Compound & Space group & System & experiment & Method & Remark & Result \\
\hline
fcc Mg & - & substitutional Ga (Ga_{Mg}), 1 in 27 & - & r2SCAN & - & lattice constant a 4.461 Å; mean distance from the doped site to its 12 nearest neighbours 3.109 Å; change in volume per atom -1.443 % \\
monoclinic HfO2 & - & - & band gap 5.7 eV (monoclinic) & PBE0 & - & calculated widest gap near the Fermi level 6.437 eV; calculated gap between filled and empty levels 6.437 eV \\
β-TaNO & P21/c & - & volume 10.66 Å³/atom (diffraction) & SevenNet-0 (machine-learned potential) & - & volume 10.9 Å³/atom \\
NaCl-type HfC(0 0 1) surface & - & 7.0 Å film & HfC (phase not stated): mean surface energy 2.13 J/m² (1723 K, multiphase equilibrium) & MACE-MPA-0 (machine-learned potential) & - & surface energy 1.99 J/m2 \\
InAlPSb(11-20) surface & R3m & 6.5 Å film & - & HSE06@PBE & - & ionization energy 5.44 eV \\
BaLiTeF & P4/nmm & (100) surface, 4.5 Å film & - & PBE & - & ionization energy 4.77 eV \\
ordered Si0.875Ge0.125 & Cm & neutral Si monovacancy (V_{Si}) (site 7 of 7), 32-atom cell, Ge-rich & - & r2SCAN & doubtful: the cell, or its vacuum, may be too small for this result & formation energy 3.01 eV \\
brownmillerite Ba2In2O5 & - & neutral In monovacancy (V_{In}) (6-fold site), 36-atom cell & - & PBEsol & - & mean outward shift of the defect site's first shell of neighbours 0.172 Å; largest shift of a host atom 0.329 Å \\
ordered Mg0.5Cd0.5Cl2 & - & neutral Mg monovacancy (V_{Mg}) in a sheet, 24-atom cell, from the pure elements & - & MACE-MPA-0 (machine-learned potential) & - & formation energy 6.51 eV \\
ordered In0.8Ga0.2P & Imm2 & - & - & PET-MAD-S 1.6 (machine-learned potential) & without LO-TO splitting & highest zone-center phonon frequency 352 cm-1 \\
trigonal Y2O2S & - & - & a = 3.788, c = 6.591 Å (hexagonal), density 4.86 g/cm³ & PBEsol & - & lattice constant a 3.756 Å; lattice constant c 6.526 Å; density 5.037 g/cm³; mean distance to the nearest neighbour 2.364 Å; shortest distance between two atoms 2.243 Å \\
BaCa2F6 & P-3m1 & - & - & SevenNet-l3i5 (machine-learned potential) & - & shear modulus (Hill average) 26.73 GPa; Young's modulus (Hill average) 70.92 GPa; elastic constant C11 95.13 GPa; elastic constant C12 54.32 GPa; elastic constant C13 51.27 GPa; elastic constant C33 111.0 GPa \\
ordered Hf0.5Zr0.5O2(0 1 0) surface & P21/m & 7.2 Å film & - & LDA & doubtful: it includes the strain energy of another functional's geometry & surface energy 1.44 J/m2 \\
GeSn2S3Se3 & Cm & - & - & rev-vdW-DF2 & - & mean electron effective mass 0.32 m_e \\
4H(b)-TaSe2 & - & 2D sheet, 1 layer & - & PBE+D3(BJ) & - & mean distance to the nearest neighbour 2.599 Å; height between the outermost atoms 3.334 Å; lattice constant a 3.454 Å \\
tetragonal BaTiO3 & P4mm & - & a = 3.992, c = 4.036 Å (tetragonal perovskite, 298 K), density 6.01 g/cm³ (ceramic, sintered, made by direct writing, near full density) & PBE & - & lattice constant a 3.985 Å; lattice constant c 4.203 Å; density 5.801 g/cm³; mean distance to the nearest neighbour 2.086 Å; mean distance from Ba to its 12 nearest neighbours 2.874 Å \\
WRh3(0001) surface & P63/mmc & 4.4 Å film & - & PBEsol & - & work function 5.08 eV \\
ZnSnTe2 & P4/mmm & - & - & PBE & doubtful: it includes the strain energy of another functional's geometry & energy of mixing from SnTe and ZnTe in the Fm-3m structure 51.84 meV/atom \\
ordered Zr0.5Ti0.5O2 & I-4m2 & neutral O monovacancy (V_{O}) (next to 2 Ti and 1 Zr), under +1.6% of biaxial strain in the (001) plane, 30-atom cell & undoped Zr0.5Ti0.5O2 (alloy, Pbcn): band gap 3.65 eV (diffuse reflectance at room temperature) & PBE & doubtful: the moment doesn't fit the electron count, so bands are partly filled on this k-mesh & calculated widest gap near the Fermi level 2.800 eV; calculated gap between filled and empty levels 0.000 eV \\
ZrGeO4 & - & (001) film, about 11 Å thick & - & PBEsol & - & ionization energy 7.54 eV \\
S & P3121 & - & S (rhombic α, Fddd): density 2.07 g/cm³ (293 K) & PBE+D3(BJ) & - & lattice constant c 4.411 Å; density 2.232 g/cm³; mean distance to the nearest neighbour 2.077 Å; mean distance from S to its 2 nearest neighbours 2.077 Å \\
B1 BaO(0 0 1) surface & - & 16.8 Å film & bulk BaO (NaCl type, Fm-3m): smallest direct gap 3.98 eV (single crystal, 2 K, direct gap at X point) & PBE & - & calculated smallest direct gap 2.198 eV \\
PbFCl-type BaFI & - & neutral I monovacancy (V_{I}), 24-atom cell, from the pure elements & - & PBEsol & - & formation energy 3.71 eV \\
CoNi3Si4 & Pm & neutral Ni vacancy (site 2 of 3), 32-atom cell, from the pure elements & - & PET-OMat-S (machine-learned potential) & - & formation energy 1.91 eV \\